Compound & Space group & System & Theory & Remark & Calculated smallest direct gap [eV] & experiment \\
\hline
spinel magnesium orthosilicate & - & under biaxial strain of -1% in the (001) plane & GGA-PBEsol & - & 4.986 & unstrained Mg2SiO4 (forsterite, olivine, Pnma): band gap 8.8 eV (approximate) \\
ordered Sn$_{0.5}$Ge$_{0.5}$TiO$_4$ & Pmmm & uniaxial strain ε = -0.8% along [001] & HSE & - & 3.062 & - \\
Sn4S5Se3 & Cm & -1.6% biaxial strain in the (001) plane & HSE06@PBE & - & 1.128 & unstrained SnS1.25Se0.75 (alloy, P-3m1): optical gap 1.71 eV (300 K, piezoreflectance) \\
ordered PbHf$_{0.5}$Zr$_{0.5}$O$_3$ & P4/mmm & at the lattice parameters of Pb$_2$HfTiO$_6$ & PBEsol+U & - & 2.276 & - \\
ZnGe2HfO5 & P3m1 & - & HSE06@PBE & doubtful: the step to a band edge, which was taken from another method's bands, may not hold here & 1.958 & - \\
ordered InAl$_{0.5}$Ga$_{0.5}$S$_3$ & P$\bar{6}$m2 & - & HSE06@PBE & - & 1.313 & - \\
ordered PbS$_{0.5}$Se$_{0.5}$ & C2/m & - & WC & - & 0.187 & PbS0.5Se0.5 (alloy, Fm-3m): band gap 0.33 eV (300 K) \\
quartz (silica) & P3$_2$21 & pressure: 3 GPa & GW (G0W0@PBE) & - & 9.322 & SiO2 (P42/mnm) at ambient pressure: optical gap 8.75 eV (single crystal, 290 K, optical absorption threshold) \\
GeSi$_2$N$_4$ & Cc & uniaxial strain ε = -1.6% along [010] & HSE06@PBE & - & 4.946 & - \\
TiSi$_2$C$_3$ & I$\bar{4}$m2 & under biaxial strain of +2% in the (001) plane & GW (G0W0@PBE) & - & 1.344 & - \\
MoCrO$_6$ & Amm2 & - & HSE & - & 3.381 & - \\
ordered WS$_{1.2}$Se$_{0.8}$ & Cm & under biaxial strain of -0.8% in the (001) plane & HSE06@PBE & - & 1.882 & - \\
Mg$_2$AsI & R3m & under biaxial strain of +1.5% in the (0001) plane & GGA-PBEsol & - & 0.647 & - \\
MgZn$_2$O$_3$ & P3m1 & P3m1 ordering, 33% unlike pairs & r²SCAN & - & 1.767 & MgZn2O3 (alloy, P63mc): band gap 3.99 eV (film, optical transmission) \\
AlBN$_2$ & P3m1 & pressure: 4 GPa & PBE0@PBE & - & 7.344 & - \\
ordered Ge$_{0.5}$Si$_{0.5}$O$_2$ & Cmmm & (001)-plane biaxial strain: +3%, cell clamped out of plane & GW (G0W0@PBE) & - & 4.744 & - \\
cubic perovskite strontium zirconate & - & - & GW (G0W0@LDA) & - & 5.527 & - \\
titanium dioxide & P3$_2$21 & - & HSE03 & - & 4.804 & TiO2 (anatase, I41/amd): smallest direct gap 3.5 eV \\
Zn2SnGeO6 & R3 & -0.75% biaxial strain in the (0001) plane & HSE06@PBE & - & 2.979 & - \\
CdIn2Se4 & I-42m & at 3 GPa & GLLB-SC & - & 1.569 & CdIn2Se4 (pseudocubic, P-42m) at ambient pressure: smallest direct gap 1.72 eV (300 K, optical) \\
BeHg$_3$Zn$_2$Te$_6$ & Cm & - & HSE06@PBE & - & 0.876 & - \\
ordered Hf$_{0.25}$Ti$_{0.75}$O$_2$ & Cmmm & uniaxial strain ε = +0.75% along [010] & GGA-PBE & - & 2.014 & - \\
PbCdSeTe & R3m & +1.5% uniaxial strain along [11-20] & r²SCAN & - & 1.170 & - \\
hafnium oxide & Pa$\bar{3}$ & - & GW (G0W0@PBE) & - & 6.053 & HfO2 (phase not stated): smallest direct gap 5.9 eV \\